* ordered Mg0.5Cd0.5Se in #160, (11-20) surface, d_slab = 6.4 Å: hybrid DFT (HSE06) theoretical smallest direct gap 2.951 eV
* Al2CuAg in #99, (110) surface, d_slab = 8.0 Å: DFT (LDA) theoretical band gap 0.00 eV
* ordered Sn0.25Si0.25Ge0.5 in #156, gallium-for-tin substitution (Ga_Sn), site fraction 1/9: DFT (LDA) density of states within about 0.4 eV of the Fermi level 0.110 states/eV per atom
* AlInS3 in #8, nanosheet, 2-layer: HSE06@PBE (remark: doubtful) ionization potential 7.08 eV
* WZrTe8 in #89: DFT-PBE lowest optical phonon at the zone centre (negative if imaginary) 51.99 cm⁻¹
* silver subfluoride (Ag2F) in P-3m1, (11-20) surface, 7.4 Å film: DFT-PBEsol surface energy 0.80 J/m²
* SnBiSbTe4 in R3m: revTPSS (remark: doubtful: the gap is so narrow that the bands may be inverted) hole mass (harmonic mean over directions) 0.074 m_e
* L12 PtCu3: DFT-PBEsol bulk modulus 197 GPa
* Ga4Al3BN4As4 in P3m1, Se substituting for As (next to 3 Al and 1 Ga), 1 in 8: DFT-PBEsol density of states within about 0.4 eV of the Fermi level 0.109 states/eV per atom
* LiFeAs (lithium iron arsenide) in #129, neutral interstitial lithium (Li_i), supercell size: 24 atoms: DFT-PBE (remark: doubtful) largest shift of a host atom 0.280 Å
* Nb8C3N3 in #21: DFT (LDA) density 8.218 g/cm³, mean distance to the nearest neighbour 2.142 Å, lattice constant a 6.178 Å, lattice constant b 8.695 Å, lattice constant c 6.180 Å, mean distance from N to its 6 nearest neighbours 2.169 Å
* Ga (gallium) in #64, (001) surface, d_slab = 7.0 Å: DFT-PBE mean distance to the nearest neighbour 2.756 Å, distance between the film's outermost nuclei 4.778 Å, shortest distance between two atoms 2.727 Å
* ordered Mg0.6Zn0.4O in #12, (100) surface, d_slab = 17.5 Å: PBE+D3 work function 5.33 eV
* β-GaInO3, (001) surface, d_slab = 11.8 Å: DFT-PBEsol surface energy 1.44 J/m²
* ordered Sr0.5Ca0.5Si2 in #13: DFT-PBEsol energy of formation -0.41 eV per atom
* GeSi2O6 in #5, gallium-for-germanium substitution (Ga_Ge), site fraction 1/4: DFT (LDA) lattice constant a 8.612 Å, lattice constant b 4.844 Å, lattice constant c 5.447 Å, mean distance from the doped site to its 4 nearest neighbours 1.806 Å, change in volume per atom 0.973 %
* ZB gallium(III) arsenide: DFT (LDA) volume 22.2 Å³ per atom [observed: volume 22.59 Å³/atom (diffraction)]
* NbW3 in Cmmm, (010) surface, 4.5 Å film: revPBE (remark: doubtful: it includes the strain energy of another functional's geometry) surface energy 2.79 J/m²
* ordered Ta0.5Nb0.5N in #187: DFT-PBEsol lattice constant a 2.951 Å, lattice constant c 5.537 Å, density 12.01 g/cm³, mean distance to the nearest neighbour 2.193 Å, shortest distance between two atoms 2.190 Å
* Ba3Zn3P2TeO14 in P321: DFT-PBE volume 15.0 Å³ per atom [observed: volume 14.28 Å³/atom (293 K, diffraction)]
* orthorhombic SnAg3, (100) surface, d_slab = 9.5 Å: DFT-PBEsol density of states within about 0.2 eV of the Fermi level 0.268 states/eV per atom
* CoAgAs2 in P-3m1, (11-20) surface, 3.8 Å film: DFT-PBE work function 4.62 eV
* ZrHf2S3Se3, neutral selenium vacancy defect (Vac_Se) (next to 1 Hf and 2 Zr) in a sheet, supercell size: 27 atoms: DFT-PBEsol work function 4.96 eV
* VLiO2 in #166, (11-20) surface, d_slab = 4.1 Å: DFT (r2SCAN) (remark: doubtful: it includes the strain energy of another functional's geometry) surface energy 1.53 J/m²